Calculated properties

zincblende ZnTe; GW (G0W0 from LDA); theoretical band gap Eg: 1.74 eV; vs observed: band gap = 2.25 eV (cubic, 300 K)
rhombohedral AuAg₃ (space group R3̄m, No. 166); revPBE+D3(BJ); density of states within about 0.2 eV of the Fermi energy: 0.253 states/eV per atom; Fermi velocity averaged over the Fermi surface: 13.38 10⁵ m/s
monoclinic ordered NiGe₀.₁₂₅Si₀.₈₇₅ (space group Pm, No. 6), biaxially strained by +3% in the (100) plane; r2SCAN; cell length a: 5.013 Å; cell length b: 3.428 Å; cell parameter along the c axis: 11.55 Å; theoretical density: 6.180 g/cm3; avg. NN distance rNN: 2.286 Å; shortest Ni–neighbor distance in the first coordination shell: 2.272 Å
rhombohedral LiFePO₄ (space group R3̄, No. 148), biaxially strained by +4.5% in the (0001) plane; LDA+U (remark: not the ground state); maximum local spin moment: 3.729 μ_B; vs observed: unstrained LiFePO4 (olivine, Pnma): ordered moment = 3.93 μB (single crystal, for Fe, 10 K, single-crystal neutron diffraction)
CuZnO2 (space group P3m1); r2SCAN; total magnetic moment per atom: 0.25 μB/atom
tetragonal ordered Si₀.₅Ge₀.₂₅Sn₀.₂₅ (space group P4̄m2, No. 115); r2SCAN; formation enthalpy: 0.12 eV/atom
Cd2SiGeO6 (space group R-3); PET-OMat-S (machine-learned potential); average volume per atom: 10.2 Å^3/atom
rhombohedral Mn₂CuCdSb₂ (space group R3m, No. 160); PBEsol; density of states within about 0.2 eV of the Fermi energy: 0.514 states/eV per atom; spin polarisation near the Fermi level: -23.81 %; maximum local spin moment: 3.838 μ_B
monoclinic Zr₃CN₂ (space group C2/m, No. 12), C2/m-ordered, unlike-pair fraction 56%; rSCAN; density of states within about 0.4 eV of the Fermi energy: 0.267 states/eV per atom
monoclinic TiNbGeSi₃ (space group C2, No. 5), [100] axis strained uniaxially by +0.5%; PBEsol; largest Si–ligand distance in the first coordination shell: 3.277 Å; strain averaged over the two transverse directions: -0.078 %
paraelectric LiNbO3 (space group R-3c), at 8 GPa; PBE (remark: doubtful); hole effective mass (harmonic mean over directions): 1.665 m0
TiReS₄, atomically thin sheet, biaxial in-plane strain ε = +1.5%; CHGNet 0.3.0 (machine-learned potential); energy difference ΔE with respect to the unstrained lattice: 1.009 meV atom⁻¹; average in-plane stress σ2D (+ tensile, − compressive): 0.512 N/m